crystal	space group	system	theory	remark	result	lab value
Au2PdAg	F-43m	-	DFT (PBE)	-	DOS near E_F (about ±0.2 eV) 0.303 states/eV per atom; mean magnitude of the group velocity on the Fermi surface 9.003 10⁵ m/s	-
Mg2SbI	R3m	-	SevenNet-l3i5+D3(BJ) (machine-learned potential)	without LO-TO splitting	highest-frequency Γ mode without LO–TO splitting 293 cm⁻¹	-
RbNaH2O2	Pm	+3% biaxial strain in the (001) plane, other dimensions held	DFT (PBE)	-	strain energy per atom 3.709 meV/atom; mean in-plane stress σ_∥ (positive = tensile) 1.068 GPa	-
InCuO	Aem2	-3% uniaxial strain along [100]	DFT (PBE)	-	DOS near E_F (about ±0.4 eV) 0.191 states/eV per atom; strain energy per atom 0.724 meV/atom; σ (uniaxial, tension positive) -0.409 GPa	-
vanadyl molybdate	-	sheet, +2% uniaxial strain in its plane, at right angles to a shortest lattice vector	DFT (r2SCAN)	doubtful	magnetic moment 0.14 μ_B/atom	-
Ni3SO6	R3	-0.75% biaxial strain in the (0001) plane	DFT (PBE)	not the ground state	V/N 9.4 A^3/atom	-
SrMn2BiO6	I4mm	spins ferromagnetic	DFT (LDA)	-	formation energy per atom -2.14 eV per atom	-
Ga4SeS3	P3m1	-	GW (G₀W₀@PBE)	-	calculated energy gap 2.22 eV	-
Tl2MnGeTe4	I-42m	-2.4% biaxial strain in the (001) plane	DFT (PBEsol)	-	V/N 28.2 A^3/atom	unstrained Tl2MnGeTe4 (I-42m): volume 30.70 Å³/atom (175 K, diffraction)
silicon(IV) oxide	P6_222	+1% uniaxial strain along [0001]	non-SCC DFTB (tight binding)	without LO-TO splitting	highest-frequency Γ mode without LO–TO splitting 1210 cm⁻¹	unstrained SiO2 (P42/mnm): highest zone-centre phonon 966.2 cm⁻¹ (Raman)
Si4Ge3Sn	Cm	+2.4% uniaxial strain along [010]	DFT (PBE)	-	V/N 23.7 A^3/atom	-
K3NaTe2O8	P-3m1	-	HSE06@PBE	-	calculated energy gap 4.50 eV	-
Ta3SiC4	P-43m	+3% uniaxial strain along [001]	DFT (r2SCAN)	-	V/N 13.3 A^3/atom	-
BiTlSe2	R-3m	-	DFT (PBEsol)	-	ρ_calc 8.241 g/cc; mean nearest-neighbor separation 3.011 Å; unit-cell edge length a 4.238 Å; cell parameter along the c axis 22.20 Å; ⟨d_NN⟩ (Bi site, 6-fold coordination) 2.949 Å	a = 4.24, c = 22.33 Å (rhombohedral, hexagonal axes)
CoPtCu	P3m1	+1.6% biaxial strain in the (0001) plane, other dimensions held	DFT (PBEsol)	-	mean nearest-neighbor separation 2.547 Å; shortest Pt nearest-neighbour distance 2.618 Å; longest center-to-vertex distance in the Pt coordination polyhedron 2.692 Å	-
C40 chromium disilicide	-	at 4.5 GPa	DFT (PBE)	-	calculated energy gap 0.36 eV	CrSi2 (C40 hexagonal, P6222) at ambient pressure: band gap 0.35 eV (indirect)